DFT results

GaAl₂In₃N₆ (space group P31m) by DFT (PBEsol) -> cell volume per atom 13.1 Å³/atom
Zn₅Ni₅CaSr (space group Cmm2), -3% strain applied along the [100] axis by MACE-MPA-0 (machine-learned potential) -> cell volume per atom 15.8 Å³/atom
OsSr₂GeO₆ (space group Fm3̄m) by DFT (PBE) -> cell volume per atom 12.1 Å³/atom
LiHS (space group Ama2) by r2SCAN meta-GGA -> cell volume per atom 15.6 Å³/atom [expt.: volume = 15.90 Å³/atom (diffraction)]
ZrHfO₄ (space group Pc), under 7.5 GPa pressure by PET-OMat-S (machine-learned potential) -> cell volume per atom 11.3 Å³/atom
HfTi₃CP₃ (space group R3m), -1.5% strain applied along the [0001] axis by DFT (PBE) -> cell volume per atom 14.6 Å³/atom
Ga₄P₃Sb (space group Amm2) by SevenNet-l3i5 (machine-learned potential) -> cell volume per atom 22.8 Å³/atom
MoVTi₂N₄ (space group Cm) by GFN1-xTB (tight binding) -> cell volume per atom 8.5 Å³/atom
Si₈CGe₇ (space group Amm2), -1% strain applied along the [100] axis by PET-MAD-S 1.6 (machine-learned potential) -> cell volume per atom 19.5 Å³/atom
GaIn₂AlO₆ (space group R3) by DFT (PBE) -> cell volume per atom 11.2 Å³/atom
TiCaCl₅ (space group C2/c) by DFT (PBEsol) -> cell volume per atom 25.7 Å³/atom
Ti₃Zr₂N₅ (space group I4/mmm), (001) biaxial strain, ε = -0.75% by RPBE -> cell volume per atom 10.8 Å³/atom